DFT results

compound; symmetry; measured; method; remark; formation energy from the elements [eV atom⁻¹]
Fe3Ga2; R-3m; -; HSE06; doubtful: it includes the strain energy of another functional's geometry; -0.02
Ru4VHf5; No. 123; -; N12; "not the ground state; doubtful: it includes the strain energy of another functional's geometry"; -0.61
scheelite-type MoBaO4; -; formation enthalpy = -1550 kJ/mol (scheelite, tetragonal, powder, 298.15 K, solution calorimetry); HSE06; -; -2.58
scheelite-type ScLiF4; -; -; PBEsol; -; -3.63
Ru3Ba4O10; No. 64; -; WC; doubtful: it includes the strain energy of another functional's geometry; -2.22
PdBaSb2; No. 63; -; HSE06; doubtful: it includes the strain energy of another functional's geometry; -0.95
ordered TiTe1.5Se1.5; No. 6; -; SevenNet-l3i5 (machine-learned potential); doubtful: it includes the strain energy of another functional's geometry; -0.67
YTe2; No. 129; -; PBEsol; -; -1.22
Zn3Be3SiGe5As12; No. 5; -; PET-MAD-S 1.6 (machine-learned potential); -; -0.23
Ge2Bi2Se5; No. 8; -; PBEsol; -; -0.27
Hf3TaRh2; P4/mmm; -; LDA; doubtful: it includes the strain energy of another functional's geometry; -0.57
Ni2TiSi3; No. 139; -; AM05; doubtful: it includes the strain energy of another functional's geometry; -0.63